Calculated properties

Compound  Space group  System  Method  Ionization energy [eV]  experiment
antifluorite potassium sulphide(111) surface  -  t$_{film}$ = 4.3 Å  PBE  3.12  -
zinc-blende ZnS  F-43m  (110) surface, 7.7 Å film  LDA  6.26  ionisation energy = 7.5 eV ((110) face, photoemission)
HfO2  Pca21  (010) surface, 15.1 Å film  LDA  7.47  -
rutile SnO2  P42/mnm  (001) surface, 8.1 Å film  HSE06@PBE  7.87  SnO2 (rutile, P42/mnm): ionisation energy = 8.5 eV
tetragonal Pb$_4$CdTe$_5$(110) surface  I4/m, #87  t$_{film}$ = 7.1 Å  HSE06  4.70  -
2H-cadmium iodide  P$\bar{3}$m1, #164  free-standing 2D crystal, 2-layer-thick film  PBE+D3(BJ)  6.25  -
α-cristobalite germania(001) surface  -  t$_{film}$ = 7.3 Å  PBE+D3(BJ)  7.84  -
rhombohedral IGZO (InGaZnO$_4$)  R3m, #160  (11$\bar{2}$0) face, t$_{film}$ = 6.6 Å  HSE06+D3(BJ)  7.34  -
rhombohedral bismuth(III) selenide  -  free-standing 2D crystal, 1 monolayer  HSE06  6.37  -
KAlTe2  I4/mcm  (101) surface, 8.0 Å film  PBEsol  4.76  -
Ga3AlN4  Cm  (010) surface, 6.3 Å film  HSE06@PBE  6.78  -
cubic zinc telluride (ZnTe)  F$\bar{4}$3m, #216  (110) face, t$_{film}$ = 8.7 Å  PBEsol  5.28  ionisation energy = 5.75 eV ((110) face)